First-principles data

[mBEEF] orthorhombic GeHf3O (Cmcm, #63), uniaxial strain ε = +2.4% along [100]: density of electronic states g(E) within roughly 0.2 eV on either side of the Fermi level = 0.320 states/eV per atom
[rVV10] triclinic C4H12Cl6O4Ta2 (P-1, #2): V/N = 13.3 A^3/atom
[DFT (PBEsol)] Ag2CeIn Heusler compound: largest local spin magnetic moment μ_spin = 0.472 μB, density of electronic states g(E) within roughly 0.4 eV on either side of the Fermi level = 2.338 states/eV per atom, spin polarisation in the vicinity of the Fermi level = 51.16 %; vs expt.: ordered moment 0.97 μB (L21 type (Heusler), for Ce, 2.2 K, neutron diffraction)
[r2SCAN meta-GGA] orthorhombic CoGa4IrSc2 (Amm2, #38), under biaxial strain of +2% in the (001) plane, other dimensions fixed: density of electronic states g(E) within roughly 0.2 eV on either side of the Fermi level = 0.628 states/eV per atom, elastic strain energy = 10.88 meV/atom, mean in-plane stress σ_∥ (positive = tensile) = 5.527 GPa
[r2SCAN+D3(BJ)] monoclinic MoSSe (Cm, #8): E_f = -0.90 eV atom⁻¹
[DFT (PBEsol)] monoclinic C3Ge6Si5 (Cm, #8), at a pressure of 4 GPa: density of electronic states g(E) within roughly 0.4 eV on either side of the Fermi level = 0.101 states/eV per atom
[HISS] C18H8N4Te2 (C2/m), +2% biaxial strain in the (001) plane, other dimensions held: calculated bandgap = 0.00 eV
[r2SCAN+D3(BJ)] C18Br2F10N2S2 (P21/c), at 8 GPa: V/N = 11.0 A^3/atom; vs expt.: C18Br2F10N2S2 (P21/c) at ambient pressure: volume 14.10 Å³/atom (110 K, diffraction)